Simulation summary

Crystal; Space group; Case; experimental value; Method; Remark; Result
Ga2 S1 Te1; P6₃mc; -; -; PET-OMat-S+D3(BJ) (machine-learned potential); -; "G_VRH 16.42 GPa; Hill-averaged Young's modulus 41.60 GPa; elastic modulus C11 80.67 GPa; elastic modulus C12 21.51 GPa; elastic modulus C13 10.33 GPa; elastic modulus C33 40.26 GPa"
Bi1 In1 Se1 Te1; R3m; 1:1 superlattice; -; N12; -; "G_VRH 18.53 GPa; Hill-averaged Young's modulus 45.86 GPa; Γ-point frequency of the computational cell's topmost phonon branch 121.4 cm-1; VRH Poisson's ratio 0.238; longitudinal wave speed cL in a polycrystal 2.746 km s⁻¹; isotropic aggregate VS 1.611 km s⁻¹"
TlRbLi2TeSe; Pmm2; 3 + 3 superlattice; -; MACE-MPA-0 (machine-learned potential); -; "G_VRH 4.91 GPa; Hill-averaged Young's modulus 13.44 GPa; VRH Poisson's ratio 0.368; longitudinal wave speed cL in a polycrystal 2.207 km s⁻¹; isotropic aggregate VS 1.008 km s⁻¹; Debye temperature from elastic constants 109.8 K"
Hf1 O3 Zn1; R3c; -; -; SevenNet-0+D3(BJ) (machine-learned potential); -; "G_VRH 72.14 GPa; Hill-averaged Young's modulus 191.7 GPa; elastic modulus C11 301.4 GPa; elastic modulus C12 155.9 GPa; elastic modulus C13 132.1 GPa; elastic modulus C33 249.4 GPa"
Pb3Se2I2; C2/m; -; -; PET-MAD-S 1.6 (machine-learned potential); -; "G_VRH 8.10 GPa; Hill-averaged Young's modulus 20.73 GPa; Γ-point frequency of the computational cell's topmost phonon branch 142.6 cm-1; VRH Poisson's ratio 0.279; longitudinal wave speed cL in a polycrystal 2.019 km s⁻¹; isotropic aggregate VS 1.117 km s⁻¹"
As1 Au2 K1; I4̄2d; -; -; PET-OMat-S (machine-learned potential); -; "G_VRH 3.85 GPa; Hill-averaged Young's modulus 10.95 GPa; elastic modulus C11 25.07 GPa; elastic modulus C12 14.51 GPa; elastic modulus C13 25.91 GPa; elastic modulus C33 73.57 GPa"
wurtzite CdSe; P63mc; -; shear modulus = 15 GPa (polycrystal, 298 K), Young's modulus = 50 GPa, C11 = 70.46 GPa (hexagonal, single crystal, 298 K), C12 = 45.2 GPa (single crystal, 298 K), C13 = 39.3 GPa (single crystal, 298 K), C33 = 83.6 GPa (hexagonal); PBEsol+D3(BJ); -; "G_VRH 14.02 GPa; Hill-averaged Young's modulus 38.90 GPa; elastic modulus C11 77.21 GPa; elastic modulus C12 51.11 GPa; elastic modulus C13 43.54 GPa; elastic modulus C33 88.01 GPa"
Cu1 In1 Pt2; I4/mmm; -; -; SevenNet-l3i5 (machine-learned potential); -; "G_VRH 42.98 GPa; Hill-averaged Young's modulus 118.8 GPa; elastic modulus C11 214.8 GPa; elastic modulus C12 142.4 GPa; elastic modulus C13 143.4 GPa; elastic modulus C33 225.6 GPa"
As1 P1 S2 U2; P4/nmm; 1:1 superlattice; -; PET-OMat-S (machine-learned potential); -; "G_VRH 60.41 GPa; Hill-averaged Young's modulus 149.0 GPa; elastic modulus C11 165.8 GPa; elastic modulus C12 101.9 GPa; elastic modulus C13 39.92 GPa; elastic modulus C33 154.9 GPa"
Ga1 Ir1 Ru1 Ti1; P3m1; 3:3 superlattice; -; SevenNet-l3i5 (machine-learned potential); -; "G_VRH 27.08 GPa; Hill-averaged Young's modulus 78.22 GPa; VRH Poisson's ratio 0.444; longitudinal wave speed cL in a polycrystal 4.785 km s⁻¹; isotropic aggregate VS 1.516 km s⁻¹; Debye temperature from elastic constants 210.9 K"
Ga2 Mg1 Ti2 Zn1; P6̄m2; 1:1 superlattice; -; PET-MAD-S 1.6 (machine-learned potential); -; "G_VRH 60.10 GPa; Hill-averaged Young's modulus 148.3 GPa; Γ-point frequency of the computational cell's topmost phonon branch 377.2 cm-1; VRH Poisson's ratio 0.234; longitudinal wave speed cL in a polycrystal 5.565 km s⁻¹; isotropic aggregate VS 3.280 km s⁻¹"
Lu2 Nb1 O8 Ta1; P1̄; 2:2 superlattice; -; SevenNet-l3i5+D3(BJ) (machine-learned potential); -; "G_VRH 69.47 GPa; Hill-averaged Young's modulus 182.2 GPa; VRH Poisson's ratio 0.311; longitudinal wave speed cL in a polycrystal 5.365 km s⁻¹; isotropic aggregate VS 2.809 km s⁻¹; Debye temperature from elastic constants 410.7 K"
B4 ZnO; -; -; shear modulus = 44.2 GPa, Young's modulus = 123 GPa, C11 = 209.7 GPa (zincite, single crystal, 298 K), C12 = 119.7 GPa (wurtzite), C13 = 105.1 GPa (single crystal, 300 K), C33 = 211 GPa; DFT (r2SCAN); -; "G_VRH 42.00 GPa; Hill-averaged Young's modulus 115.2 GPa; elastic modulus C11 209.9 GPa; elastic modulus C12 128.8 GPa; elastic modulus C13 113.2 GPa; elastic modulus C33 221.0 GPa"
Li1 Na1 S4 Ti2; P2₁/m; 2:2 superlattice; -; SevenNet-l3i5 (machine-learned potential); -; "G_VRH 32.13 GPa; Hill-averaged Young's modulus 81.52 GPa; VRH Poisson's ratio 0.269; longitudinal wave speed cL in a polycrystal 5.777 km s⁻¹; isotropic aggregate VS 3.249 km s⁻¹; Debye temperature from elastic constants 416.0 K"
Fe2 Se1 Si1; Cmcm; -; -; SevenNet-l3i5 (machine-learned potential); doubtful: it relaxed to a cell whose proportions differ from the given one's by over 8%; "G_VRH 41.82 GPa; Hill-averaged Young's modulus 112.6 GPa; Γ-point frequency of the computational cell's topmost phonon branch 589.0 cm-1; VRH Poisson's ratio 0.346; longitudinal wave speed cL in a polycrystal 5.361 km s⁻¹; isotropic aggregate VS 2.601 km s⁻¹"
Al1 Cu2 Ga1 O4; P6̄m2; 2:2 superlattice; -; DFT-PBEsol; -; "G_VRH 71.70 GPa; Hill-averaged Young's modulus 189.2 GPa; VRH Poisson's ratio 0.320; longitudinal wave speed cL in a polycrystal 6.860 km s⁻¹; isotropic aggregate VS 3.533 km s⁻¹; Debye temperature from elastic constants 539.6 K"
Hf2Zr2FeCoNi2; Amm2; 1 + 1 superlattice; -; SevenNet-0 (machine-learned potential); -; "G_VRH 17.86 GPa; Hill-averaged Young's modulus 51.43 GPa; VRH Poisson's ratio 0.439; longitudinal wave speed cL in a polycrystal 4.108 km s⁻¹; isotropic aggregate VS 1.350 km s⁻¹; Debye temperature from elastic constants 180.3 K"
Ba1 Cu1 Li1 O2; Imma; 1:1 superlattice; -; MACE-MPA-0 (machine-learned potential); -; "G_VRH 21.54 GPa; Hill-averaged Young's modulus 57.96 GPa; Γ-point frequency of the computational cell's topmost phonon branch 687.9 cm-1; VRH Poisson's ratio 0.346; longitudinal wave speed cL in a polycrystal 4.341 km s⁻¹; isotropic aggregate VS 2.108 km s⁻¹"
Cu2 Ti1; P6/mmm; -; -; EAM (force field); -; "G_VRH 43.30 GPa; Hill-averaged Young's modulus 114.0 GPa; elastic modulus C11 190.5 GPa; elastic modulus C12 78.84 GPa; elastic modulus C13 47.98 GPa; elastic modulus C33 200.5 GPa"
Au1 Ga2 Pd1 Zr2; P6̄m2; 1:1 superlattice; -; PET-OMAD-S (machine-learned potential); -; "G_VRH 48.16 GPa; Hill-averaged Young's modulus 128.2 GPa; Γ-point frequency of the computational cell's topmost phonon branch 223.2 cm-1; VRH Poisson's ratio 0.331; longitudinal wave speed cL in a polycrystal 4.349 km s⁻¹; isotropic aggregate VS 2.188 km s⁻¹"
Ag2 Li1 P1 Sb1 Yb1; P3m1; 1:1 superlattice; -; PET-OMat-S (machine-learned potential); -; "G_VRH 26.18 GPa; Hill-averaged Young's modulus 69.99 GPa; Γ-point frequency of the computational cell's topmost phonon branch 340.6 cm-1; VRH Poisson's ratio 0.337; longitudinal wave speed cL in a polycrystal 3.706 km s⁻¹; isotropic aggregate VS 1.838 km s⁻¹"
Bi2 P1 Pb2 Sb1 Zn2; P1; -; -; PET-OMat-S (machine-learned potential); -; "G_VRH 13.85 GPa; Hill-averaged Young's modulus 36.85 GPa; Γ-point frequency of the computational cell's topmost phonon branch 314.2 cm-1; VRH Poisson's ratio 0.330; longitudinal wave speed cL in a polycrystal 2.789 km s⁻¹; isotropic aggregate VS 1.404 km s⁻¹"
Co3 Fe3 Pd2 Pt2; Pmm2; 1:1 superlattice; -; EAM (force field); -; "G_VRH 47.58 GPa; Hill-averaged Young's modulus 131.7 GPa; VRH Poisson's ratio 0.384; longitudinal wave speed cL in a polycrystal 4.503 km s⁻¹; isotropic aggregate VS 1.956 km s⁻¹; Debye temperature from elastic constants 282.3 K"
Co4 Fe1 W1; F4̄3m; -; -; PET-OMat-S (machine-learned potential); -; "G_VRH 89.57 GPa; Hill-averaged Young's modulus 232.4 GPa; elastic modulus C11 298.3 GPa; elastic modulus C12 137.3 GPa; elastic modulus C44 96.19 GPa; Γ-point frequency of the computational cell's topmost phonon branch 410.9 cm-1"